DFT results

orthorhombic C1 Mn2 Si1 Zr1 in Cmcm, ferromagnetic by DFT-r2SCAN -> DOS near E$_{F}$ (about ±0.4 eV) 0.548 states/eV per atom, spin polarisation in the vicinity of the Fermi level 12.85 %, largest local spin magnetic moment μ$_{spin}$ 1.898 μ_B
tetragonal ordered MgS$_{0.5}$Se$_{0.5}$ in I4$_{1}$/amd by DFT-PBEsol -> calculated electronic band gap 2.23 eV
monoclinic S1 Se1 Ta1 in Pm by r2SCAN+D3(BJ) -> atomic volume 20.6 Å3/atom
L12 PuPd$_{3}$ in Pm$\bar{3}$m by DFT-HSE06 (remark: not the ground state) -> DOS near E$_{F}$ (about ±0.4 eV) 0.854 states/eV per atom, largest local spin magnetic moment μ$_{spin}$ 4.442 μ_B; vs expt.: ordered moment = 0.8 μB (for Pu, neutron diffraction)
PbBi2HfO6 in R3 by DFT-HSE06 -> atomic volume 15.9 Å3/atom
trigonal ordered Mg$_{0.5}$Cd$_{0.5}$S in P3m1, +2% biaxial strain in (10$\bar{1}$0), no Poisson relaxation by GLLB-SC -> harmonic average of the effective mass of holes over crystal directions 0.641 m_e
tetragonal Al5 Co4 Mn1 in P4/mmm by DFT-PBEsol -> heat of formation -0.55 eV atom⁻¹
tetragonal Cr1 Ti2 in I4/mmm, under biaxial strain of -3% in the (001) plane by MACE-MPA-0 (machine-learned potential) -> atomic volume 14.3 Å3/atom
Sn3SSeTe in C2, C2 order with 71% unlike pairs by r2SCANh (remark: doubtful: it includes the strain energy of another functional's geometry) -> relative energy E$_{rel}$ (reference: Imm2 ordering) -5.904 meV atom⁻¹
Si3As4 in P-43m by PET-MAD-S 1.6 (machine-learned potential) -> lowest zone-centre optic mode frequency (negative when imaginary) 97.82 cm-1
hexagonal Ga1 Ru1 V1 in P6$_{3}$/mmc by DFT-HSE06 -> bulk modulus K 224 GPa
tetragonal Hf1 Se1 Si1 in P4/nmm, under biaxial strain of +2% in the (100) plane by DFT-PBEsol (remark: without LO-TO splitting) -> highest-frequency Γ mode without LO–TO splitting 325 cm-1
Ba2BiBr in R-3m, -2% biaxial strain in the (0001) plane by DD-RSH-CAM -> calculated electronic band gap 1.48 eV
monoclinic C$_{8}$H$_{5}$NiS$_{5}$ in P2$_{1}$ by HSE06+D3(BJ) -> calculated electronic band gap 1.17 eV
tetragonal Ag1 Co1 Rh6 in P4/mmm by DFT-r2SCAN (remark: not the ground state) -> magnetization M 0.07 μB per atom
tetragonal Ca1 Ge4 La1 Ni4 in P4/mmm by DFT-PBEsol (remark: without LO-TO splitting) -> highest-frequency Γ mode without LO–TO splitting 256 cm-1